We ran r2SCAN+U on Co<sub>2</sub>BaSb<sub>2</sub>O<sub>8</sub> (R-3) and found that its volume is 14 Å³/atom.

We ran r2SCAN on Ti<sub>7</sub>Mg<sub>14</sub>O<sub>12</sub>N<sub>9</sub> (P-3m1) and found that its energy of formation is -2.5 eV/atom.

When InRh<sub>3</sub>Mg<sub>3</sub> (R-3m) is calculated with r2SCAN, the energy of formation is -0.5 eV/atom.

When RuW2Te4 (P-1) is calculated with r2SCAN+rVV10, the bulk modulus is 49 GPa.

We ran r2SCAN+rVV10 on V<sub>3</sub>SbO<sub>10</sub> (P1) and found that its energy of formation is -2.2 eV/atom.

When AuBaO<sub>2</sub> (P4/mmm) is calculated with r2SCAN, the density is 8.96 g/cm³, the cohesive energy is 4.35 eV/atom and the states at Fermi level is 0.112 per eV per atom.

When Ni<sub>3</sub>Na<sub>6</sub>Si<sub>34</sub> (R-3m) (spin-unpolarized) is calculated with HSE06, the volume is 18 Å³/atom.

When Al<sub>2</sub>ScLuO<sub>6</sub> (Ibca) is calculated with MPB, on r2SCAN with the gap of HSE06, the shortest wavelength at which a waveguide's dispersion is anomalous is 547 nm.

We ran DD-r2SCANH with spin-orbit coupling on Zn<sub>4</sub>B<sub>6</sub>O<sub>13</sub> (I-43m) and found that its calculated band gap is 7.2 eV. Experiment gives it a band gap of 5.82 eV (powder, absorption spectroscopy).

We ran r2SCAN+rVV10 on PdK<sub>2</sub>P<sub>2</sub> (Cmcm) and found that its volume is 26 Å³/atom. Measurements on PdK2P2 (Cmcm) find a volume of 26.05 Å³/atom (diffraction).

We ran PBEsol, from the optical spectrum on Sc4Si7 (P-6m2) (wavelength: 633, thickness: 10) and found that its plasma energy of the free electrons is 2.88 eV.

When AgLaO<sub>2</sub> (R-3m) is calculated with HSE06, the volume is 19 Å³/atom.

We ran r2SCAN+U on CrTaO4 (P2/c) and found that its lowest optical vibration at Γ is 114 cm⁻¹.

We ran r2SCAN+rVV10 on Hg<sub>3</sub>Se<sub>2</sub>S (1 0 -1) (C2) and found that its surface energy is 0.4 J/m2.

When Ag2ZnSiTe4 (I-4) (temperature: 600, bands: hse06, carriers: holes, doping: 19) is calculated with strained cells' levels (r2SCAN, without spin-orbit coupling), the holes' deformation potential is 2.6 eV.

When ReWTa<sub>2</sub> (P4/nmm) is calculated with r2SCAN, the root-mean-square Fermi velocity is 8.36 10⁵ m/s.

When Zn4SiO6 (P21) is calculated with r2SCAN, the energy of formation is -2.0 eV/atom.

When Be<sub>2</sub>SiO<sub>4</sub> (I-42d) (temperature: 300) is calculated with r2SCAN, the lattice thermal conductivity along c at 300 K by the Boltzmann equation in r2SCAN is 84.61 W/(m K).

We ran r2SCAN on Os<sub>2</sub>Sc (P6<sub>3</sub>/mmc) and found that its bulk modulus is 252 GPa.

When CaO<sub>2</sub> (Pnnm) is calculated with HSE06, the calculated band gap is 5.5 eV.

When GeBrCl (R3m) is calculated with r2SCAN (remark: without LO-TO splitting), the top optical phonon is 215 cm-1.

We ran r2SCAN on BeNbZr<sub>2</sub>B<sub>5</sub> (P3m1) and found that its energy of formation is -0.9 eV/atom.

When ordered Sn<sub>0.2</sub>Ge<sub>0.8</sub>Te (R3m) is calculated with r2SCAN+rVV10, the energy of formation is -0.1 eV/atom.

We ran r2SCAN on the (100) surface plane of Li2CuVS4 (P-42m) and found that its surface energy is 0.3 J/m2.